Relaxed structures from a DFT study of W on Si's site in SiC (F-43m)

They can include metastable forms, forms that only their symmetry keeps from distorting, and reference structures, such as a clean host or a free molecule. Many lattices were held, and may come from another functional.

A supercell with the defect (32 C, 31 Si and 1 W atoms, charge +1, net moment 1 μB), relaxed in r2SCAN:
64
Lattice="0 8.7081 0 -8.7081 0 0 0 0 8.7081" pbc="T T T"
Si -4.354 0 0
W 0 0 0
Si -2.199 2.199 0.01
Si -4.354 4.354 0
Si 0 4.354 0
Si -6.508 6.509 0.01
C -3.267 1.09 1.088
C -5.437 3.271 1.092
C -1.09 3.267 1.088
C -7.618 5.44 1.088
C -3.27 5.437 1.092
C -5.44 7.618 1.088
C -7.567 1.139 1.168
C -1.14 7.569 1.168
Si -2.211 0.014 2.212
Si -4.354 2.181 2.182
Si -0.014 2.211 2.211
Si -6.527 4.354 2.182
Si -2.181 4.354 2.182
Si -8.694 6.497 2.212
Si -4.354 6.527 2.182
Si -6.497 8.694 2.212
C -5.43 1.092 3.276
C -1.093 1.093 3.273
C -7.616 3.277 3.276
C -3.267 3.267 3.266
C -5.441 5.441 3.266
C -1.092 5.431 3.276
C -7.615 7.615 3.273
C -3.277 7.616 3.276
Si -4.354 0 4.354
Si 0 0 4.354
Si -6.525 2.183 4.352
Si -2.183 2.183 4.356
Si -4.354 4.354 4.354
Si 0 4.354 4.354
Si -6.525 6.525 4.356
Si -2.183 6.525 4.352
C -7.615 1.093 5.435
C -3.277 1.092 5.432
C -5.441 3.267 5.443
C -1.092 3.277 5.433
C -7.616 5.431 5.433
C -3.267 5.441 5.443
C -5.43 7.616 5.432
C -1.093 7.615 5.435
Si -6.497 0.014 6.497
Si -8.694 2.211 6.497
Si -4.354 2.181 6.527
Si -6.527 4.354 6.527
Si -2.181 4.354 6.527
Si -4.354 6.527 6.527
Si -0.014 6.497 6.497
Si -2.211 8.694 6.497
C -1.14 1.139 7.54
C -7.567 7.569 7.54
C -5.44 1.09 7.62
C -7.618 3.267 7.62
C -3.27 3.271 7.617
C -5.437 5.437 7.617
C -1.09 5.44 7.62
C -3.267 7.618 7.62
Si -6.508 2.199 8.698
Si -2.199 6.509 8.698

A supercell with the defect (108 C, 107 Si and 1 W atoms, charge +1, net moment 1 μB), relaxed in r2SCAN:
216
Lattice="0 13.0622 0 -13.0622 0 0 0 0 13.0622" pbc="T T T"
Si -8.702 0 0
Si -4.36 0 0
Si -6.531 2.179 0
Si -2.202 2.203 0.01
Si -8.702 4.36 -0.001
Si -4.36 4.361 0.001
Si 0 4.36 0
Si -10.884 6.531 0
Si -6.531 6.531 0
Si -2.178 6.531 0
Si -8.702 8.702 0.001
Si -4.36 8.702 -0.001
Si 0 8.702 0
Si -10.859 10.86 0.01
Si -6.531 10.884 0
C -7.62 1.089 1.089
C -3.268 1.09 1.089
C -9.791 3.271 1.094
C -5.444 3.267 1.089
C -1.09 3.268 1.089
C -11.974 5.442 1.089
C -7.618 5.444 1.089
C -3.267 5.444 1.089
C -9.795 7.618 1.089
C -5.444 7.618 1.089
C -1.089 7.62 1.089
C -11.972 9.794 1.089
C -7.618 9.795 1.089
C -3.272 9.79 1.094
C -9.794 11.972 1.089
C -5.443 11.974 1.089
C -11.924 1.138 1.172
C -1.14 11.923 1.171
Si -6.531 0 2.179
Si -2.214 0.015 2.217
Si -8.701 2.178 2.182
Si -4.362 2.183 2.182
Si -0.015 2.214 2.217
Si -10.884 4.361 2.182
Si -6.531 4.357 2.179
Si -2.183 4.362 2.182
Si -8.706 6.531 2.179
Si -4.356 6.531 2.179
Si 0 6.531 2.179
Si -10.879 8.701 2.182
Si -6.531 8.706 2.179
Si -2.178 8.701 2.182
Si -13.047 10.848 2.217
Si -8.701 10.879 2.182
Si -4.361 10.884 2.182
Si -10.848 13.047 2.217
C -9.781 1.091 3.285
C -5.444 1.089 3.267
C -1.094 1.093 3.277
C -11.971 3.281 3.284
C -7.618 3.268 3.267
C -3.268 3.267 3.267
C -9.795 5.444 3.267
C -5.443 5.443 3.266
C -1.09 5.444 3.267
C -11.973 7.618 3.267
C -7.619 7.619 3.266
C -3.268 7.618 3.267
C -9.795 9.795 3.267
C -5.444 9.794 3.267
C -1.091 9.782 3.284
C -11.969 11.969 3.277
C -7.618 11.973 3.267
C -3.281 11.971 3.284
Si -4.365 0.002 4.366
Si 0 0 4.363
Si -10.881 2.181 4.364
Si -6.531 2.18 4.356
Si -2.184 2.185 4.366
Si -8.706 4.356 4.355
Si -4.357 4.357 4.356
Si -0.002 4.365 4.366
Si -10.882 6.531 4.356
Si -6.531 6.531 4.355
Si -2.18 6.531 4.356
Si -13.06 8.697 4.366
Si -8.705 8.705 4.356
Si -4.356 8.706 4.355
Si -10.878 10.878 4.366
Si -6.531 10.883 4.356
Si -2.181 10.882 4.364
Si -8.697 13.06 4.366
C -11.973 1.089 5.444
C -7.615 1.09 5.446
C -3.27 1.09 5.447
C -9.793 3.269 5.444
C -5.444 3.268 5.443
C -1.091 3.27 5.447
C -11.972 5.447 5.446
C -7.619 5.443 5.443
C -3.268 5.443 5.443
C -9.795 7.619 5.443
C -5.444 7.619 5.443
C -1.09 7.615 5.446
C -11.972 9.792 5.447
C -7.619 9.795 5.443
C -3.269 9.793 5.444
C -9.793 11.972 5.447
C -5.447 11.972 5.446
C -1.089 11.973 5.444
Si -10.882 0 6.531
Si -6.531 0 6.531
Si -2.18 0 6.531
Si -8.704 2.181 6.53
Si -4.358 2.18 6.532
Si 0 2.18 6.531
Si -10.882 4.358 6.53
Si -6.531 4.356 6.531
Si -2.18 4.359 6.532
Si -8.706 6.531 6.531
Si -4.356 6.531 6.531
Si 0 6.531 6.531
Si -10.882 8.704 6.532
Si -6.531 8.706 6.531
Si -2.18 8.704 6.53
Si -8.704 10.882 6.532
Si -4.358 10.882 6.53
Si 0 10.882 6.531
C -9.793 1.09 7.616
C -5.447 1.09 7.616
C -1.089 1.089 7.618
C -11.972 3.27 7.616
C -7.619 3.268 7.62
C -3.269 3.269 7.618
C -9.795 5.443 7.62
C -5.443 5.443 7.62
C -1.09 5.447 7.616
C -11.972 7.615 7.616
C -7.619 7.619 7.62
C -3.268 7.619 7.62
C -9.793 9.793 7.618
C -5.444 9.795 7.62
C -1.09 9.793 7.616
C -11.973 11.973 7.618
C -7.615 11.972 7.616
C -3.27 11.972 7.616
Si -8.697 0.002 8.696
Si 0 0 8.699
Si -10.878 2.185 8.696
Si -6.531 2.18 8.706
Si -2.181 2.181 8.698
Si -13.06 4.365 8.696
Si -8.705 4.357 8.706
Si -4.356 4.357 8.707
Si -10.882 6.531 8.706
Si -6.531 6.531 8.707
Si -2.179 6.531 8.706
Si -8.706 8.706 8.707
Si -4.357 8.705 8.706
Si -0.002 8.697 8.696
Si -10.881 10.882 8.698
Si -6.531 10.883 8.706
Si -2.184 10.878 8.696
Si -4.365 13.06 8.696
C -11.969 1.093 9.786
C -7.618 1.089 9.795
C -3.281 1.091 9.778
C -9.795 3.267 9.795
C -5.444 3.268 9.795
C -1.091 3.281 9.778
C -11.973 5.444 9.795
C -7.619 5.443 9.796
C -3.268 5.444 9.795
C -9.795 7.618 9.795
C -5.443 7.619 9.796
C -1.09 7.618 9.795
C -11.971 9.781 9.778
C -7.618 9.795 9.795
C -3.267 9.795 9.795
C -9.781 11.971 9.778
C -5.444 11.973 9.795
C -1.094 11.969 9.786
Si -10.847 0.014 10.845
Si -13.048 2.215 10.845
Si -0.015 10.848 10.845
Si -2.215 13.047 10.845
Si -6.531 0 10.883
Si -8.7 2.183 10.88
Si -4.361 2.179 10.88
Si -10.879 4.362 10.88
Si -6.531 4.357 10.883
Si -2.178 4.361 10.88
Si -8.706 6.531 10.883
Si -4.356 6.531 10.883
Si 0 6.531 10.883
Si -10.884 8.701 10.88
Si -6.531 8.706 10.883
Si -2.183 8.701 10.88
Si -8.701 10.884 10.88
Si -4.361 10.879 10.88
C -1.141 1.142 11.891
C -11.92 11.921 11.891
C -9.794 1.09 11.973
C -5.443 1.089 11.973
C -11.972 3.268 11.973
C -7.618 3.267 11.974
C -3.273 3.273 11.968
C -9.795 5.444 11.974
C -5.444 5.444 11.973
C -1.089 5.442 11.973
C -11.974 7.62 11.973
C -7.618 7.618 11.973
C -3.267 7.618 11.974
C -9.79 9.79 11.968
C -5.444 9.795 11.974
C -1.09 9.794 11.974
C -7.62 11.974 11.973
C -3.268 11.972 11.974
Si -10.861 2.202 13.052
Si -2.202 10.86 13.052
W -0.002 13.061 13.06

A supercell with the defect (32 C, 31 Si and 1 W atoms, charge +1, net moment 1 μB), relaxed in HSE06 with r2SCAN's correction to the forces for the k-mesh:
64
Lattice="0 8.6873 0 -8.6873 0 0 0 0 8.6873" pbc="T T T"
W -8.685 0.002 -0.001
Si -2.193 2.195 0.01
Si -4.343 4.345 -0.001
Si -6.493 6.494 0.01
C -3.261 1.086 1.086
C -5.426 3.262 1.09
C -1.088 3.259 1.086
C -7.601 5.427 1.086
C -3.263 5.424 1.09
C -5.428 7.599 1.086
C -7.552 1.135 1.166
C -1.136 7.551 1.166
Si -2.205 0.015 2.206
Si -4.343 2.177 2.175
Si -0.014 2.207 2.207
Si -6.511 4.345 2.175
Si -2.175 4.345 2.175
Si -8.672 6.483 2.206
Si -4.343 6.512 2.175
Si -6.48 8.673 2.207
C -5.418 1.089 3.269
C -1.092 1.09 3.267
C -7.599 3.269 3.269
C -3.26 3.259 3.259
C -5.429 5.427 3.259
C -1.09 5.417 3.269
C -7.598 7.596 3.267
C -3.271 7.597 3.269
Si -4.343 0.001 4.343
Si 0.001 0.001 4.343
Si -6.508 2.179 4.34
Si -2.177 2.179 4.345
Si -4.343 4.345 4.343
Si 0.001 4.345 4.343
Si -6.508 6.51 4.345
Si -2.177 6.51 4.34
C -7.598 1.09 5.422
C -3.271 1.089 5.42
C -5.429 3.259 5.431
C -1.09 3.269 5.42
C -7.599 5.417 5.42
C -3.26 5.427 5.431
C -5.419 7.597 5.42
C -1.092 7.596 5.422
Si -6.48 0.016 6.479
Si -8.672 2.207 6.479
Si -4.343 2.177 6.51
Si -6.511 4.344 6.511
Si -2.175 4.345 6.511
Si -4.343 6.512 6.511
Si -0.014 6.482 6.48
Si -2.205 8.673 6.479
C -1.136 1.133 7.523
C -7.554 7.551 7.523
C -5.428 1.086 7.603
C -7.601 3.259 7.603
C -3.263 3.262 7.599
C -5.426 5.424 7.599
C -1.088 5.427 7.603
C -3.261 7.599 7.603
Si -4.343 0.001 8.686
Si -6.492 2.195 8.676
Si 0.001 4.345 8.686
Si -2.193 6.495 8.676

A supercell with the defect (32 C, 31 Si and 1 W atoms, charge +1, net moment 1 μB), relaxed in PBEsol with r2SCAN's correction to the forces for the k-mesh:
64
Lattice="0 8.7165 0 -8.7165 0 0 0 0 8.7165" pbc="T T T"
Si -2.2 2.202 0.012
Si -6.514 6.516 0.012
C -3.273 1.09 1.09
C -5.444 3.272 1.094
C -1.092 3.271 1.09
C -7.626 5.444 1.09
C -3.274 5.442 1.094
C -5.446 7.624 1.09
C -7.579 1.137 1.164
C -1.139 7.577 1.164
Si -2.212 0.018 2.212
Si -4.358 2.184 2.183
Si -0.016 2.214 2.212
Si -6.532 4.359 2.183
Si -2.182 4.359 2.183
Si -8.699 6.505 2.212
Si -4.357 6.534 2.183
Si -6.503 8.7 2.212
C -5.438 1.092 3.28
C -1.095 1.093 3.277
C -7.624 3.279 3.28
C -3.271 3.269 3.27
C -5.447 5.445 3.27
C -1.094 5.436 3.28
C -7.624 7.622 3.277
C -3.28 7.622 3.28
Si -8.716 0.001 4.357
Si -4.357 0.001 4.357
Si -6.53 2.186 4.356
Si -2.184 2.186 4.359
Si -8.716 4.359 4.357
Si -4.357 4.359 4.357
Si -6.53 6.532 4.359
Si -2.184 6.532 4.356
C -7.624 1.093 5.441
C -3.28 1.092 5.439
C -5.447 3.269 5.449
C -1.094 3.279 5.439
C -7.624 5.436 5.439
C -3.271 5.445 5.449
C -5.438 7.622 5.439
C -1.095 7.622 5.441
Si -6.503 0.018 6.503
Si -8.699 2.214 6.503
Si -4.357 2.184 6.532
Si -6.532 4.359 6.532
Si -2.182 4.359 6.532
Si -4.358 6.534 6.532
Si -0.016 6.505 6.503
Si -2.212 8.7 6.503
C -5.446 1.09 7.628
C -1.139 1.137 7.554
C -7.626 3.271 7.628
C -3.274 3.272 7.625
C -5.444 5.442 7.625
C -1.092 5.444 7.628
C -7.579 7.577 7.554
C -3.273 7.624 7.628
W -8.716 0.001 8.716
Si -4.357 0.001 8.716
Si -6.514 2.202 8.702
Si -8.716 4.359 8.716
Si -4.357 4.359 8.716
Si -2.2 6.516 8.702
